Computed values

Calculations on cadmium antimonide (space group Pbca) with revPBE+D3 yield a C33 of 73.0 GPa, a C44 of 10.0 GPa and a C66 of 19.4 GPa.

With BEEF-vdW, Reuss's bound, as under hydrostatic pressure, we obtain for sphene (calcium titanium silicate) (space group C2/c) an incompressibility of 116 GPa. When it is measured, the bulk modulus is 131.4 GPa (titanite structure, A2/a, isothermal, high-pressure phase, fit to data above 3.6 GPa, K' fixed at 4, high-pressure X-ray diffraction).

Calculations on wurtzite zinc oxide with r2SCAN yield a G_iso of 42.1 GPa, a tensile modulus (isotropic) of 115 GPa, an isotropic transverse contraction ratio of 0.372, a C11 of 210 GPa, a C12 of 128 GPa and a C13 of 113 GPa. Measurements on ZnO (P63mc) find a shear modulus of 44.2 GPa (zincite, polycrystal, 298 K, 99% dense, ultrasonic interferometry), a Young's modulus of 124 GPa (298 K), a Poisson's ratio of 0.358 (hexagonal, 293 K, polycrystal average from single-crystal data), a C11 of 209.7 GPa (single crystal), a C12 of 120 GPa (zincite, single crystal, 298 K) and a C13 of 105.1 GPa (single crystal, 300 K).

Calculations on cotunnite-type lead bromide (space group Pnma) with HSE06 yield a calculated smallest valence-to-conduction band separation at the same k-point of 3.80 eV. In experiments on PbBr2 (Pnma), the band gap is 4.1 eV (8 K, two-photon excitation spectroscopy).

With HSE06, we obtain for elpasolite cesium silver indium chloride a calculated smallest valence-to-conduction band separation at the same k-point of 2.58 eV.

Calculations on β-gallium(III) selenide (space group Cc) with r2SCAN0 yield a calculated smallest valence-to-conduction band separation at the same k-point of 3.12 eV. As measured, Ga2Se3 (Cc) has a band gap of 1.98 eV (β, 300 K, electrical).

With r2SCAN, we obtain for Cu₂La (space group P6/mmm) a mean atomic volume of 20.7 Å^3/atom. Experiment gives it a volume of 20.76 Å³/atom (diffraction).

With r2SCAN, we obtain for AuSe (space group C2/m) a cohesive energy of 3.11 eV/atom.

With r2SCAN+rVV10, we obtain for YVO4 (space group I41/amd) a mean atomic volume of 13.2 Å^3/atom. In the lab, it shows a volume of 13.28 Å³/atom (diffraction).

Calculations on B2 AlPd (space group Pm-3m) with rev-vdW-DF2 yield a mean atomic volume of 14.3 Å^3/atom.

With r2SCAN, we obtain for rock-salt potassium chloride an optical permittivity ε_opt of 2.25. As measured, it has an electronic permittivity of 2.17 (rock-salt, 300 K).

With revTPSS, we obtain for cesium tetrachlorocuprate (space group Pnma) a mean atomic volume of 34.3 Å^3/atom. Experimentally, it has a volume of 32.88 Å³/atom (diffraction).

Calculations on gamma-silicon nitride with PBE0 yield a heat of formation of -1.05 eV/atom. Measurements on Si3N4 (Fd-3m) find a formation enthalpy of -776 kJ/mol (powder, oxide melt drop solution calorimetry).

With rVV10, we obtain for V2CAs (space group P63/mmc) a P-wave velocity of 7.19 km/s, a transverse sound velocity vt of 4.08 km/s and a Debye temp. of 583 K. As measured, it has a Debye temperature of 444 K (211 MAX phase, calorimetric).

With MACE-MPA-0 (a learned potential that was trained on PBE), at its own relaxed structure and not DFT's, we obtain for GeIr (space group Pnma) a heat of formation of -0.33 eV/atom. As measured, it has a formation enthalpy of -66.21 kJ/mol, or -0.3431 eV/atom (direct synthesis calorimetry).

With LDA, we obtain for β-iron monoboride (space group Pnma) a C33 of 582 GPa, a C44 of 221 GPa and a C66 of 224 GPa.